Computed values

Q: What does RPBE give for ordered CoTa0.5Nb2.5S6 (P321) (remark: doubtful: it includes the strain energy of another functional's geometry)?
A: The E_form is -0.88 eV atom⁻¹.

Task: estimate the optB86b-vdW result for ordered Hf0.5Ti0.5SnS4 (C2/m) (remark: doubtful: it includes the strain energy of another functional's geometry).
Answer: E_form -1.01 eV atom⁻¹

Task: estimate the PBE+D3(BJ) result for K4Ag2AsP (Amm2) (remark: doubtful: it includes the strain energy of another functional's geometry).
Answer: E_form -0.37 eV atom⁻¹

Task: estimate the PBE+D3(BJ) result for ZrMoTeO8 (P3m1).
Answer: E_form -1.92 eV atom⁻¹

Q: What does DFT (r2SCAN) give for Al7InN4P4 (Cm) (remark: doubtful: it includes the strain energy of another functional's geometry)?
A: The E_form is -0.86 eV atom⁻¹.

Q: What does DFT (r2SCAN) give for ordered Zr0.25Ti0.75O2 (Cm) (remark: doubtful: it includes the strain energy of another functional's geometry)?
A: The E_form is -3.42 eV atom⁻¹.

Task: estimate the DFT (r2SCAN) result for SnGeO4 (Cmmm) (remark: doubtful: it includes the strain energy of another functional's geometry).
Answer: E_form -1.86 eV atom⁻¹

As measured, Si2N2O (Cmc21) has a formation enthalpy of -888 kJ/mol (powder, 298.15 K, Knudsen-cell mass spectrometry).
Q: What does DFT (PBEsol) give for sinoite (Si2N2O)?
A: The E_form is -1.77 eV atom⁻¹.

Task: estimate the DFT (PBEsol) result for SmScCo4 (F-43m) (remark: doubtful).
Answer: E_form -0.20 eV atom⁻¹

Task: estimate the PET-OMat-S (machine-learned potential) result for ordered AlSb0.25As0.5P0.25 (P-42m).
Answer: E_form -0.40 eV atom⁻¹

Q: What does DFT (PBEsol) give for ordered In0.8Ga0.2As (R3m)?
A: The E_form is -0.20 eV atom⁻¹.

Q: What does MACE-MPA-0 (machine-learned potential) give for the Na-Y-Bi compound NaYBi (I4/mmm)?
A: The E_form is -0.56 eV atom⁻¹.

Task: estimate the RPBE result for the Li-Zn-Ga compound Li6ZnGa2 (C2/m) (remark: doubtful: it includes the strain energy of another functional's geometry).
Answer: E_form -0.17 eV atom⁻¹

Q: What does SevenNet-0 (machine-learned potential) give for TiGeO4 (I41/a)?
A: The E_form is -2.26 eV atom⁻¹.

Task: estimate the PET-OMAD-S (machine-learned potential) result for spinel Si2GeN4.
Answer: E_form -0.89 eV atom⁻¹

Q: What does DFT (PBEsol) give for ordered Al1.5Ga0.5O3 (Cm)?
A: The E_form is -2.83 eV atom⁻¹.

Q: What does PBE+D3(BJ) give for ordered SnS1.25Se0.75 (P3m1)?
A: The E_form is -0.46 eV atom⁻¹.

Q: What does DFT (PBE) give for ordered Hf0.5Ti0.5S2 (Pc)?
A: The E_form is -1.31 eV atom⁻¹.

Q: What does DFT (PBE) give for a freestanding sheet of strontium bismuth oxide (SrBi2O4)?
A: The E_form is -1.71 eV atom⁻¹.

Task: estimate the MACE-MPA-0 (machine-learned potential) result for TaW2CN2 (Amm2).
Answer: E_form -0.41 eV atom⁻¹

Task: estimate the RPBE result for WTeMo2O12 (I4mm) (remark: doubtful: it includes the strain energy of another functional's geometry).
Answer: E_form -1.51 eV atom⁻¹

Q: What does rev-vdW-DF2 give for Y2Re4SiGeC2 (Amm2)?
A: The E_form is -0.36 eV atom⁻¹.

Q: What does DFT (PBEsol) give for ordered In0.5Ga1.5O3 (R3)?
A: The E_form is -1.86 eV atom⁻¹.

Q: What does SevenNet-l3i5+D3(BJ) (machine-learned potential) give for ordered Hf0.5Zr0.5O2 (P21/m)?
A: The E_form is -3.48 eV atom⁻¹.

Q: What does PBE+D3(BJ) give for ordered W0.5Mo0.5Se1.5Te0.25S0.25 (P3m1)?
A: The E_form is -0.59 eV atom⁻¹.

In experiments on Mg2Ge (Fm-3m), the formation enthalpy is -115.2 kJ/mol, or -0.398 eV/atom (cubic, 298 K).
Q: What does SCAN give for antifluorite Mg2Ge (remark: doubtful: it includes the strain energy of another functional's geometry)?
A: The E_form is -0.32 eV atom⁻¹.

Q: What does DFT (PBE) give for ordered Ge0.5Si0.5O2 (Pmn21)?
A: The E_form is -1.98 eV atom⁻¹.

Q: What does DFT (PBEsol) give for Sn6Ge8Si5C (Pm)?
A: The E_form is 0.20 eV atom⁻¹.

Task: estimate the PET-OMAD-S (machine-learned potential) result for sodium bismuth telluride (NaBiTe2) (R3m).
Answer: E_form -0.31 eV atom⁻¹

Task: estimate the SevenNet-l3i5 (machine-learned potential) result for ordered Si1.5Ge1.5N4 (Pm).
Answer: E_form -0.59 eV atom⁻¹

Task: estimate the DFT (r2SCAN) result for ordered In0.4Al0.6As (R3m) (remark: doubtful: it includes the strain energy of another functional's geometry).
Answer: E_form -0.51 eV atom⁻¹

Task: estimate the DFT (PBEsol) result for TiAlGa2O6 (R3).
Answer: E_form -2.41 eV atom⁻¹